compound	space group	case	functional	volume [Å³ per atom]	measured
rhombohedral Bi3 In1 S6	R3m, no. 160	at 1 GPa	rev-vdW-DF2	25	-
monoclinic Ag2 Co1 La4	C2/m, no. 12	at 4 GPa	PBEsol	24	-
hexagonal S2 Ta1	P-6m2, no. 187	-	r²SCAN+D3(BJ)	19	S2 Ta1 (Fmm2): volume 35.06 Å³/atom (diffraction)
Pd3Pt2Ni3	R3m	at 4 GPa	EAM (force field)	13	-
rhombohedral F1 H7 Lu8 O8	R3m, no. 160	at 15 GPa	PET-MAD-S 1.6+D3(BJ) (machine-learned potential)	11	-
T-YNbO<sub>4</sub>	-	+2% biaxial strain in the (001) plane	PBEsol	12	unstrained YNbO4 (C2/c): volume 12.22 Å³/atom (diffraction)
orthorhombic Ni1 Pt1 Ru2 Si4	Amm2, no. 38	-	PBEsol	13	-
CsRuO3	R-3m	-	SevenNet-l3i5 (machine-learned potential)	17	-
rhombohedral Be2 Hg1 Se5 Zn2	R3m, no. 160	-	r2SCAN	22	-
trigonal Mo1 S2 Se4 Ta2	P3m1, no. 156	-	r²SCAN+D3(BJ)	21	-
tetragonal Co2 Si2 Ti1	I4/mmm, no. 139	-	WC	13	-
triclinic C<sub>9</sub>H<sub>8</sub>ClNO<sub>3</sub>	P-1, no. 2	at 1.5 GPa	PET-MAD-S 1.6+D3(BJ) (machine-learned potential)	9	C9H8ClNO3 (P-1) at ambient pressure: volume 10.76 Å³/atom (120 K, diffraction)
Fe3PtNi4	Pmmm	-1% uniaxial strain along [100]	PET-OMat-S (machine-learned potential)	12	-
TiTeSe	P-3m1	-	r²SCAN+rVV10	25	-
trigonal ordered Mg<sub>0.5</sub>Zn<sub>0.5</sub>S	P3m1, no. 156	-	MACE-MPA-0+D3(BJ) (machine-learned potential)	21	-
orthorhombic In7 Pb5	Pmm2, no. 25	-	PET-MAD-S 1.6 (machine-learned potential)	28	-